{"formula": "Na₂Te", "case": "(110)-oriented film, ≈8 Å thick, Na → Li substitution at the outermost Na sites", "xc": "HSE06@PBE", "conduction band minimum below the vacuum level [eV]": 2.71}
{"formula": "BaSr₃S₆", "sg": "Imm2, No. 44", "xc": "WC", "remark": "doubtful: it includes the strain energy of another functional's geometry", "enthalpy of mixing ΔH_mix from the I41md end members Ba₂S₃ and Sr₂S₃ [meV atom⁻¹]": 14.95}
{"formula": "Zr₃Ni₃Sb₄", "sg": "I-43d, No. 220", "case": "neutral Ni_Zr, 40 atoms per supercell", "xc": "rSCAN", "remark": "doubtful: the moment doesn't fit the electron count, so bands are partly filled on this k-mesh", "total spin moment per cell [μB]": 0.753, "largest local spin magnetic moment μ_spin [μB]": 0.570}
{"formula": "delta′-NbN", "sg": "P63/mmc", "case": "(10-10) surface, 7.7 Å film", "xc": "PBEsol", "remark": "doubtful: it includes the strain energy of another functional's geometry", "specific surface energy [J m⁻²]": 2.58}
{"formula": "GaAlN2", "sg": "R-3m", "case": "(11-20) surface, 8.9 Å film", "xc": "HSE06@PBE", "conduction band minimum below the vacuum level [eV]": 4.13}
{"formula": "LaYB₆C₆", "sg": "R3m, No. 160", "xc": "optB88-vdW", "density of states within about 0.4 eV of the Fermi energy [states/eV per atom]": 0.183}
{"formula": "Sr₂CaO₃", "sg": "P-3m1, No. 164", "case": "neutral V_Ca, biaxial ε_∥ = -2.4% in (0001) ({111} in cubic indices), 24 atoms/cell", "xc": "PBE", "total spin moment per cell [μB]": 2, "largest local spin magnetic moment μ_spin [μB]": 0.216}
{"formula": "AlBN2", "sg": "Cm", "case": "S substituting for N (site 5 of 6), 1 in 18", "xc": "rev-vdW-DF2", "substitutional energy [eV]": 3.14}
{"formula": "TaWS₂Se₂", "sg": "P-6m2, No. 187", "case": "In_Ta, 1 out of 4", "xc": "r2SCAN", "remark": "doubtful: it includes the strain energy of another functional's geometry", "substitutional energy [eV]": 3.74}
{"formula": "MgZr2TiBi2", "sg": "Immm", "case": "(100) surface, 4.2 Å film", "xc": "PBE", "work function [eV]": 3.56}
{"formula": "(110) beta′-MgAg surface", "case": "13.9-Å-thick slab", "xc": "PBEsol+D3", "work function [eV]": 4.13}
{"formula": "In4AlAs2Sb3", "sg": "Cm", "xc": "PET-MAD-S 1.6 (machine-learned potential)", "θ_D from elastic constants [K]": 219.9}
{"formula": "BiSbSe₃", "sg": "R3m, No. 160", "case": "2D slab, 2-layer", "xc": "r2SCAN", "remark": "doubtful", "E_vac − E_VBM [eV]": 5.54}
{"formula": "Ta₃NbW₂C₆", "sg": "P-62m, No. 189", "xc": "PET-OMat-S (machine-learned potential)", "arithmetic mean of the Voigt and Reuss shear moduli [GPa]": 168.5, "Hill Young's modulus E_H [GPa]": 427.0, "ω_max(Γ) of the simulation cell [cm⁻¹]": 700.1, "enthalpy of mixing ΔH_mix from the P-6m2 end members TaNbC₂ and TaWC₂ [meV atom⁻¹]": 4.401, "Hill-averaged Poisson ratio": 0.267, "polycrystalline longitudinal sound velocity [km s⁻¹]": 6.330}
{"formula": "(010) AlGaAs₂ surface", "sg": "Cm, No. 8", "case": "6.0-Å-thick slab", "xc": "LDA", "conduction band minimum below the vacuum level [eV]": 4.73}
{"formula": "cubic spinel ZnIn₂O₄", "xc": "LDA", "volume [Å³/atom]": 12.5}
{"formula": "(001) m-HfO₂ surface", "case": "10.5-Å-thick slab", "xc": "PBEsol", "calculated E_g [eV]": 4.18, "experimental value": "bulk HfO2 (monoclinic, P21/c): band gap 5.8 eV"}
{"formula": "(100) PdNiSi₂ surface", "sg": "Pmn2₁, No. 31", "case": "6.8-Å-thick slab", "xc": "LDA", "work function [eV]": 4.74}
{"formula": "TiCu6Ga", "sg": "P4/mmm", "case": "Hg substituting for Ga, 1 in 4", "xc": "PBE", "substitutional energy [eV]": 0.90}
{"formula": "(10-10) ε-TaN surface", "sg": "P-62m, No. 189", "case": "10.5-Å-thick slab", "xc": "optB88-vdW", "work function [eV]": 3.64, "experimental value": "TaN (phase not stated): work function 4.3 eV (film, approximate, gate metal)"}
{"formula": "SnSiC₂", "sg": "P3m1, No. 156", "case": "neutral V_C (next to 1 Si and 3 Sn), 36-atom supercell, referenced to the pure elements", "xc": "PET-OMat-S (machine-learned potential)", "ΔE_f [eV]": 0.49}
{"formula": "NaBeAs", "sg": "P6₃/mmc, No. 194", "xc": "r2SCAN", "volume [Å³/atom]": 18.8, "experimental value": "volume 18.85 Å³/atom (diffraction)"}
{"formula": "MgSn₂O₃", "sg": "Cmme, No. 67", "xc": "PBE+D3(BJ)", "density of states within about 0.4 eV of the Fermi energy [states/eV per atom]": 0.054}
{"formula": "monoclinic KO3Cl", "sg": "P21/m", "case": "neutral K vacancy, 40-atom cell", "xc": "r2SCAN", "total spin moment per cell [μB]": 1, "largest local spin magnetic moment μ_spin [μB]": 0.054}